First-principles data

formula & symmetry & system & method & remark & result & measured \\
\hline
otavite (CdCO3) & No. 167 & -2.4% (10-10) biaxial strain & GGA-PBE & - & lattice constant c 16.23 Å; density 4.868 g/cm³; mean distance to the nearest neighbour 1.497 Å; shortest distance from C to its first shell of neighbours 1.297 Å; longest distance from C to its first shell of neighbours 1.298 Å; strain normal to the (10-10) plane 2.348 % & unstrained CdCO3 (R-3c): a = 4.921, c = 16.297 Å (powder XRD); unstrained CdCO3 (otavite, calcite type, R-3c): density = 4.96 g/cm³ (specific gravity) \\
high tridymite (SiO2) & - & uniaxial [11-20] strain of +2.4% & r2SCAN meta-GGA & - & lattice constant c 8.500 Å; density 1.953 g/cm³; mean distance to the nearest neighbour 1.606 Å; shortest distance from O to its first shell of neighbours 1.603 Å; longest distance from O to its first shell of neighbours 1.611 Å; mean transverse strain -0.803 % & unstrained SiO2 (high tridymite (hexagonal), P63/mmc): a = 5.04, c = 8.25 Å (high-temperature form); unstrained SiO2 (high tridymite, P63/mmc): density = 2.2 g/cm³ (given as specific gravity) \\
rutile GeO2 & P42/mnm & +1% uniaxial strain along [100] & GGA-PBEsol & - & lattice constant c 2.882 Å; density 6.123 g/cm³; mean distance to the nearest neighbour 1.885 Å; shortest distance from O to its first shell of neighbours 1.885 Å; longest distance from O to its first shell of neighbours 1.923 Å; mean transverse strain -0.325 % & unstrained GeO2 (C4 (rutile) type, P42/mnm): a = 4.4, c = 2.87 Å; unstrained GeO2 (tetragonal, P42/mnm): density = 6.3 g/cm³ \\
InGa2P3 (indium gallium phosphide) & No. 119 & uniaxial [100] strain of -3.6% & r2SCAN meta-GGA & - & lattice constant c 17.16 Å; density 4.458 g/cm³; mean distance to the nearest neighbour 2.380 Å; shortest distance from P to its first shell of neighbours 2.346 Å; longest distance from P to its first shell of neighbours 2.519 Å; mean transverse strain 0.830 % & - \\
HfNbO4 & I41/amd & +0.75% biaxial strain in the (100) plane & GGA-PBE & - & lattice constant c 10.18 Å; density 8.619 g/cm³; mean distance to the nearest neighbour 2.184 Å; shortest distance from Hf to its first shell of neighbours 2.196 Å; longest distance from Hf to its first shell of neighbours 2.198 Å; strain normal to the (100) plane -0.418 % & - \\
Hg3Zn2Se2Te3 & No. 160 & uniaxial [11-20] strain of +1.2% & GGA-PBE & - & lattice constant c 54.68 Å; density 6.716 g/cm³; mean distance to the nearest neighbour 2.671 Å; shortest distance from Se to its first shell of neighbours 2.484 Å; longest distance from Se to its first shell of neighbours 2.735 Å; mean transverse strain -0.398 % & - \\
FeCoB2 & I-4m2 & -0.5% uniaxial strain along [100] & GGA-PBEsol & - & lattice constant c 14.59 Å; density 7.360 g/cm³; mean distance to the nearest neighbour 1.941 Å; shortest distance from B to its first shell of neighbours 1.793 Å; longest distance from B to its first shell of neighbours 1.799 Å; mean transverse strain 0.158 % & - \\
TiTaNbCo9 & P4mm & +1.6% biaxial strain in the (100) plane & GGA-PBE & - & lattice constant c 10.99 Å; density 9.844 g/cm³; mean distance to the nearest neighbour 2.544 Å; shortest distance from Ta to its first shell of neighbours 2.557 Å; longest distance from Ta to its first shell of neighbours 2.616 Å; strain normal to the (100) plane -1.525 % & - \\
AgInTe2 (silver indium telluride) & No. 160 & -2.4% (11-20) biaxial strain & GGA-PBEsol & - & lattice constant c 18.88 Å; density 7.592 g/cm³; mean distance to the nearest neighbour 2.825 Å; shortest distance from Te to its first shell of neighbours 2.759 Å; longest distance from Te to its first shell of neighbours 2.981 Å; strain normal to the (11-20) plane 3.180 % & unstrained AgInTe2 (chalcopyrite, I-42d): density = 6.12 g/cm³ (X-ray) \\
CdZnSn2O6 & R3 & -1.5% uniaxial strain along [11-20] & r2SCAN meta-GGA & - & lattice constant c 14.53 Å; density 6.966 g/cm³; mean distance to the nearest neighbour 2.057 Å; shortest distance from Sn to its first shell of neighbours 2.028 Å; longest distance from Sn to its first shell of neighbours 2.142 Å; mean transverse strain 0.579 % & - \\
ReSSe & No. 187 & - & PBE+D3(BJ) & doubtful & lattice constant c 24.89 Å & - \\
Cs2PtC2 & P-3m1 & -2.25% biaxial strain in the (10-10) plane & r2SCAN meta-GGA & - & lattice constant c 5.101 Å; density 5.590 g/cm³; mean distance to the nearest neighbour 2.204 Å; shortest distance from C to its first shell of neighbours 1.260 Å; longest distance from C to its first shell of neighbours 1.260 Å & unstrained Cs2PtC2 (P-3m1): a = 5.63, c = 5.229 Å (diffraction) \\
InGaSSe & No. 160 & uniaxial [11-20] strain of +1.5% & r2SCAN+D3(BJ) & doubtful & lattice constant c 24.20 Å & - \\
AuInSn2 & P4mm & +1% biaxial strain in the (001) plane & GGA-PBEsol & - & lattice constant c 7.998 Å; density 9.773 g/cm³; mean distance to the nearest neighbour 3.040 Å; shortest distance from Au to its first shell of neighbours 2.958 Å; longest distance from Au to its first shell of neighbours 3.421 Å; strain normal to the (001) plane -1.746 % & - \\
W3ReO12 & Cm & at 5 GPa & r2SCAN meta-GGA & doubtful & lattice constant c 3.787 Å; mean distance to the nearest neighbour 1.822 Å & - \\
Sr2AgO4 & I4/mmm & +0.5% uniaxial strain along [100] & GGA-PBE & - & lattice constant c 12.45 Å; density 5.489 g/cm³; mean distance to the nearest neighbour 2.157 Å; shortest distance from Sr to its first shell of neighbours 2.421 Å; longest distance from Sr to its first shell of neighbours 2.919 Å; mean transverse strain -0.086 % & - \\
LuSi2NbO8 & No. 119 & +1.2% (100) biaxial strain & GGA-PBEsol & - & lattice constant c 5.998 Å; density 5.726 g/cm³; mean distance to the nearest neighbour 1.719 Å; shortest distance from O to its first shell of neighbours 1.636 Å; longest distance from O to its first shell of neighbours 1.650 Å; strain normal to the (100) plane -0.595 % & - \\
NaLiTa2O6 (sodium lithium tantalum oxide) & No. 146 & uniaxial [11-20] strain of -3% & GGA-PBE & - & lattice constant c 14.01 Å; density 7.053 g/cm³; mean distance to the nearest neighbour 1.980 Å; shortest distance from O to its first shell of neighbours 1.913 Å; longest distance from O to its first shell of neighbours 2.288 Å; mean transverse strain 0.660 % & - \\
Cd2Zn3S3Te2 & No. 160 & +0.5% (11-20) biaxial strain & GGA-PBEsol & - & lattice constant c 51.34 Å; density 5.155 g/cm³; mean distance to the nearest neighbour 2.439 Å; shortest distance from Cd to its first shell of neighbours 2.500 Å; longest distance from Cd to its first shell of neighbours 2.800 Å; strain normal to the (11-20) plane -0.543 % & - \\
Mo3TlTe3 (molybdenum thallium telluride) & No. 176 & uniaxial [11-20] strain of +1.5% & GGA-PBEsol & - & lattice constant c 4.555 Å; density 8.276 g/cm³; mean distance to the nearest neighbour 2.832 Å; shortest distance from Mo to its first shell of neighbours 2.639 Å; longest distance from Mo to its first shell of neighbours 2.847 Å; mean transverse strain -0.345 % & unstrained Mo3TlTe3 (P63/m): a = 9.44, c = 4.59 Å \\
CaPbHfTiO6 & No. 82 & -2% (110) biaxial strain & GGA-PBE & - & lattice constant c 7.981 Å; density 7.549 g/cm³; mean distance to the nearest neighbour 2.076 Å; shortest distance from O to its first shell of neighbours 1.923 Å; longest distance from O to its first shell of neighbours 2.110 Å; strain normal to the (110) plane 1.499 % & - \\
GeSi4 & R3m & +1% biaxial strain in the (10-10) plane & GGA-PBEsol & - & lattice constant c 47.87 Å; density 2.950 g/cm³; mean distance to the nearest neighbour 2.370 Å; shortest distance from Ge to its first shell of neighbours 2.385 Å; longest distance from Ge to its first shell of neighbours 2.419 Å; strain normal to the (10-10) plane -0.515 % & - \\
YSi2NbO8 & I-4 & +1.5% biaxial strain in the (100) plane & GGA-PBEsol & - & lattice constant c 10.76 Å; density 5.030 g/cm³; mean distance to the nearest neighbour 1.743 Å; shortest distance from Si to its first shell of neighbours 1.658 Å; longest distance from Si to its first shell of neighbours 1.673 Å; strain normal to the (100) plane -1.246 % & - \\
TlGaSSe & No. 160 & - & PBE+D3(BJ) & doubtful & lattice constant c 23.88 Å & - \\
CuAu-ordered GaAlAs2 & - & uniaxial [100] strain of -1.5% & DFT-LDA & - & lattice constant c 5.651 Å; density 4.656 g/cm³; mean distance to the nearest neighbour 2.421 Å; shortest distance from As to its first shell of neighbours 2.420 Å; longest distance from As to its first shell of neighbours 2.432 Å; mean transverse strain 0.365 % & - \\
hP12-WB2 & - & -1% (10-10) biaxial strain & GGA-PBE & - & lattice constant c 13.92 Å; density 12.47 g/cm³; mean distance to the nearest neighbour 1.931 Å; shortest distance from B to its first shell of neighbours 1.733 Å; longest distance from B to its first shell of neighbours 1.860 Å; strain normal to the (10-10) plane 0.549 % & unstrained WB2 (W2B5 type, P63/mmc): a = 2.985, c = 13.878 Å (arc-melted, X-ray powder diffraction); unstrained WB2 (hexagonal): density = 12.75 g/cm³ \\
Ge3Si & No. 115 & uniaxial [100] strain of +1.5% & GGA-PBE & - & lattice constant c 5.653 Å; density 4.402 g/cm³; mean distance to the nearest neighbour 2.457 Å; shortest distance from Ge to its first shell of neighbours 2.443 Å; longest distance from Ge to its first shell of neighbours 2.497 Å; mean transverse strain -0.281 % & - \\
WMoN2 & P3m1 & -1% biaxial strain in the (10-10) plane & GGA-PBEsol & - & lattice constant c 11.29 Å; density 13.03 g/cm³; mean distance to the nearest neighbour 2.135 Å; shortest distance from W to its first shell of neighbours 2.113 Å; longest distance from W to its first shell of neighbours 2.218 Å; strain normal to the (10-10) plane 0.764 % & - \\
Cs2Sn2Cl3Br3 & No. 99 & uniaxial [100] strain of -0.8% & GGA-PBE & - & lattice constant c 11.55 Å; density 3.699 g/cm³; mean distance to the nearest neighbour 3.068 Å; shortest distance from Sn to its first shell of neighbours 2.717 Å; longest distance from Sn to its first shell of neighbours 3.014 Å; mean transverse strain 0.130 % & - \\
CuZnO2 (copper zinc oxide) & No. 115 & - & DFT-LDA & doubtful & lattice constant c 8.800 Å & - \\
GeSi6C7 & No. 119 & -3% (100) biaxial strain & GGA-PBE & - & lattice constant c 29.93 Å; density 3.784 g/cm³; mean distance to the nearest neighbour 1.861 Å; shortest distance from Ge to its first shell of neighbours 1.923 Å; longest distance from Ge to its first shell of neighbours 1.945 Å; strain normal to the (100) plane 1.061 % & - \\
MgZnO2 (magnesium zinc oxide) & No. 166 & uniaxial [11-20] strain of -0.5% & GGA-PBEsol & - & lattice constant c 29.38 Å; density 5.304 g/cm³; mean distance to the nearest neighbour 2.109 Å; shortest distance from Zn to its first shell of neighbours 2.128 Å; longest distance from Zn to its first shell of neighbours 2.147 Å; mean transverse strain 0.132 % & - \\